Calculated properties

With GGA-PBEsol, we obtain for Ti3InB [Pm-3m] a V/N of 15.7 Å³/atom.
Calculations on Nb4Ti [R-3m, #166] with r2SCAN+SOC yield a V/N of 17.8 Å³/atom.
Calculations on Be3Hg2S6Zn [P3m1, #156] ((0001)-plane biaxial strain: -3.6%) with GGA-PBEsol yield a V/N of 17.3 Å³/atom.
With HSEsol, we obtain for Nb2Cu3 [Immm] a V/N of 13.9 Å³/atom.
Calculations on Al3As5In2 [R3m, #160] with r2SCAN meta-GGA yield a V/N of 25.0 Å³/atom.
Calculations on Al2GaLu2N5 [R-3m, #166] with HSE06 hybrid DFT yield a V/N of 10.5 Å³/atom.
With GFN1-xTB (tight binding), we obtain for GeSi2 [P-3m1, #164] ((0001)-plane biaxial strain: +1.5%) a V/N of 23.3 Å³/atom.
With r2SCAN+rVV10, we obtain for MoSi2V [Pmm2, #25] a V/N of 13.8 Å³/atom.
With GGA-PBEsol, we obtain for HfIrPdSc [F-43m, #216] a V/N of 17.1 Å³/atom.
Calculations on elpasolite cesium sodium yttrium fluoride with r2SCAN meta-GGA yield a V/N of 18.3 Å³/atom.
With HSE06 hybrid DFT, we obtain for Cd5HgS2Te4 [P3m1, #156] a V/N of 31.9 Å³/atom.
With vdW-DF3-opt2, we obtain for InN [F-43m] (at 5 GPa) a V/N of 15.3 Å³/atom. Experimentally, InN (P63mc) at ambient pressure has a volume of 15.39 Å³/atom (diffraction).
Calculations on GePb9 [R3m, #160] with PET-OMat-S (machine-learned potential) yield a V/N of 41.3 Å³/atom.
Calculations on Al4AsBi3 [P-43m, #215] with HSE06 hybrid DFT yield a V/N of 29.5 Å³/atom.
With MACE-MPA-0 (machine-learned potential), we obtain for AsTe2Tl [R3m, #160] a V/N of 31.7 Å³/atom.
With PET-OMAD-S (machine-learned potential), we obtain for C2Ta3Ti [Pm, #6] a V/N of 13.4 Å³/atom.